Simulation summary

orthorhombic Sc$_{3}$Y$_{2}$N$_{5}$ (Immm, no. 71)
functional: PET-MAD-S 1.6 (machine-learned potential)
volume: 12.7 Å³ per atom

monoclinic PtWS$_{4}$ (P2/m, no. 10), at a pressure of 1 GPa
functional: vdW-DF-cx
volume: 17.9 Å³ per atom

delta-CuTi, under uniaxial strain of +3.6% in the [100] direction
functional: PET-OMat-S (machine-learned potential)
volume: 14.3 Å³ per atom
observed: unstrained CuTi (P4/mmm): volume = 14.08 Å³/atom (diffraction)

ZrNbCN (R3m)
functional: SevenNet-l3i5 (machine-learned potential)
volume: 11.9 Å³ per atom

Pb2Sn2SeSTe2 (Pm), -0.5% biaxial strain in the (001) plane
functional: DFT (PBE)
volume: 30.9 Å³ per atom

monoclinic AgW$_{3}$ (P2/m, no. 10), (001) plane strained biaxially by -0.5%
functional: DFT (PBE)
volume: 16.4 Å³ per atom

triclinic BiSbAs$_{2}$O$_{10}$ (P-1, no. 2)
functional: WC
volume: 14.3 Å³ per atom

orthorhombic Cu$_{3}$Rh (Cmme, no. 67)
functional: DFT (PBEsol)
volume: 12.3 Å³ per atom

fcc nickel
functional: DFT (PBE)
volume: 10.9 Å³ per atom
observed: volume = 10.94 Å³/atom (293 K, diffraction)

Ta2Ru2RhCo3 (C2/m)
functional: MACE-MPA-0 (machine-learned potential)
volume: 13.6 Å³ per atom

γ-cuprous bromide (F-43m, no. 216), starting from the zincblende phase
functional: GFN1-xTB (tight binding)
volume: 24.5 Å³ per atom
observed: volume = 23.03 Å³/atom (diffraction)

tetragonal YH$_{2}$F (P4/mmm, no. 123), at a pressure of 6 GPa
functional: DFT (PBE)
volume: 17.7 Å³ per atom

rhombohedral AlIn$_{4}$P$_{5}$ (R3m, no. 160), (10-10) plane strained biaxially by -2.4%
functional: PET-OMat-S (machine-learned potential)
volume: 24.5 Å³ per atom

β-cuprous mercuric iodide
functional: DFT (PBEsol)
volume: 31.5 Å³ per atom
observed: volume = 32.45 Å³/atom (diffraction)

rhombohedral Nb$_{3}$Zr$_{2}$N$_{5}$ (R-3m, no. 166)
functional: PET-MAD-S 1.6 (machine-learned potential)
volume: 11.3 Å³ per atom

rhombohedral Ni$_{6}$CoFe (R-3m, no. 166)
functional: SevenNet-l3i5 (machine-learned potential)
volume: 10.9 Å³ per atom

ZnIn2Te4 (I-4)
functional: PET-OMAD-S (machine-learned potential)
volume: 32.6 Å³ per atom

rhombohedral TiBi$_{2}$MgO$_{6}$ (R-3, no. 148)
functional: SevenNet-0 (machine-learned potential)
volume: 12.8 Å³ per atom

trigonal AlGaP$_{2}$ (P3m1, no. 156)
functional: SevenNet-l3i5 (machine-learned potential)
volume: 20.8 Å³ per atom

LiZrPt2 (Fm-3m), at 2 GPa
functional: DFT (r2SCAN)
volume: 16.1 Å³ per atom

layered α-lithium metaaluminate
functional: DFT (PBEsol)
volume: 8.0 Å³ per atom
observed: LiAlO2 (P41212): volume = 10.43 Å³/atom (345 K, diffraction)

trigonal Al$_{2}$LuScO$_{6}$ (P-3m1, no. 164)
functional: DFT (r2SCAN)
volume: 10.7 Å³ per atom

tetragonal CdMgTe$_{2}$ (P-4m2, no. 115)
functional: PET-OMat-S (machine-learned potential)
volume: 35.4 Å³ per atom

2H-molybdenum(IV) telluride, (0001) plane strained biaxially by +4.5%
functional: DFT (LDA)
volume: 25.7 Å³ per atom
observed: unstrained MoTe2 (P63/mmc): volume = 24.96 Å³/atom (diffraction)

orthorhombic WTa$_{2}$GeSi$_{4}$ (Pmm2, no. 25)
functional: DFT (r2SCAN)
volume: 15.5 Å³ per atom

W5S6Se4 (Cm), -0.8% biaxial strain in the (001) plane
functional: PET-OMat-S+D3(BJ) (machine-learned potential)
volume: 18.4 Å³ per atom

Ti2MoVSi4 (Pmm2)
functional: PET-OMat-S (machine-learned potential)
volume: 14.5 Å³ per atom

ordered In₀.₅Ga₀.₂₅Al₀.₂₅Sb (R3m, no. 160)
functional: DFT (LDA)
volume: 30.9 Å³ per atom

InBi (R-3m)
functional: DFT (r2SCAN)
volume: 29.5 Å³ per atom
observed: InBi (P4/nmm): volume = 29.88 Å³/atom (diffraction)

trigonal VWS₂Se₂ (P3m1, #156), +1% (0001) biaxial strain
functional: PBE+D3(BJ)
volume: 18.5 Å³ per atom

β′-ZnAg
functional: revPBE+D3(BJ)
volume: 14.9 Å³ per atom
observed: volume = 15.72 Å³/atom (diffraction)

Co2Ge (P63/mmc), at 15 GPa
functional: DFT (PBEsol)
volume: 10.4 Å³ per atom